| Compound | Symmetry | Case | Method | Remark | Result | experimental value |
|---|---|---|---|---|---|---|
| As1 Ga3 In1 Sb3 | #38 | - | PBEsol | - | volume 28.5 Å^3/atom | - |
| Al3 Ga5 S1 Se7 | #156 | pressurized to 1.5 GPa | HSE06+D3 | - | computed bandgap 1.64 eV | - |
| Cl5 Cs1 F1 Tc1 Tl1 | #105 | - | HISS | doubtful: the run may have ended in a false, metastable or unconverged electronic or spin state | computed bandgap 0.00 eV | - |
| S1 Se3 Sn1 Ti1 | #6 | - | vdW-DF2 | - | near-Fermi-level density of states (DOS, window half-width ≈ 0.2 eV) 0.296 states/eV per atom | - |
| GaAsO3 | R3m | - | r²SCAN+D3(BJ) | - | E_form -1.62 eV per atom | - |
| Fe3 Ga1 Tl2 | #123 | - | MACE-MPA-0 (machine-learned potential) | - | shear modulus (VRH average) 12.77 GPa; Young's modulus (Voigt–Reuss–Hill average) 35.97 GPa; elastic tensor component C11 75.44 GPa; elastic tensor component C12 72.24 GPa; elastic tensor component C13 59.84 GPa; elastic tensor component C33 65.33 GPa | - |
| titanite-type CaSi2O5 | #15 | - | GLLB-SC | doubtful | reciprocal of the direction-averaged inverse hole effective mass 2.984 m_0 | - |
| Al2 Co6 Ir1 Ni3 | #156 | fixed IrNi3Ag6Al2 cell | HSE06 | - | near-Fermi-level density of states (DOS, window half-width ≈ 0.4 eV) 0.410 states/eV per atom; spin polarisation near the Fermi level -28.84 %; largest single-site spin moment (m_max) 2.233 μB | - |
| S3 Se7 Sn3 Ta2 | #156 | - | HSE06 | - | near-Fermi-level density of states (DOS, window half-width ≈ 0.4 eV) 0.215 states/eV per atom | - |
| CBr2Te4 | Pna21 | - | LDA | - | reciprocal of the direction-averaged inverse hole effective mass 1.101 m_0 | - |
| As3 Be4 Cs1 | #123 | +1.5% [001] uniaxial strain | PBEsol+D3 | - | reciprocal of the direction-averaged inverse hole effective mass 0.241 m_0; total energy per atom referenced to zero strain 0.873 meV/atom; uniaxial stress (tension positive) 1.040 GPa | - |
| CO2 (carbon dioxide) | #62 | pressurized to 1 GPa | HSE06+D3 | without LO-TO splitting | highest Γ-point phonon frequency 2486 cm⁻¹ | CO2 (alpha-CO2 (cubic), Pa-3): highest zone-centre phonon 2344 cm⁻¹ (film, 65 K, infrared transmission spectroscopy) |
| Co3 Ni1 | #166 | under biaxial strain of +3% in the (0001) plane, other dimensions fixed | LDA+SOC | - | magnetic moment 1.37 μB/atom | - |
| AlPb2TaO6 | Fm-3m | - | PBEsol | without LO-TO splitting | highest Γ-point phonon frequency 823 cm⁻¹ | - |
| Fe1 Pt5 Zn4 | #123 | - | PBEsol | - | volume 13.9 Å^3/atom | - |
| Ba1 Bi1 Ca1 O6 Sn1 | #216 | - | WC | - | near-Fermi-level density of states (DOS, window half-width ≈ 0.2 eV) 0.107 states/eV per atom | - |